Computed values

r2SCAN meta-GGA predicts that rutile titanium dioxide (spin-paired calculation) has a volume of 10.4 Å³ per atom. As measured, TiO2 (P42/mnm) has a volume of 10.39 Å³/atom (diffraction).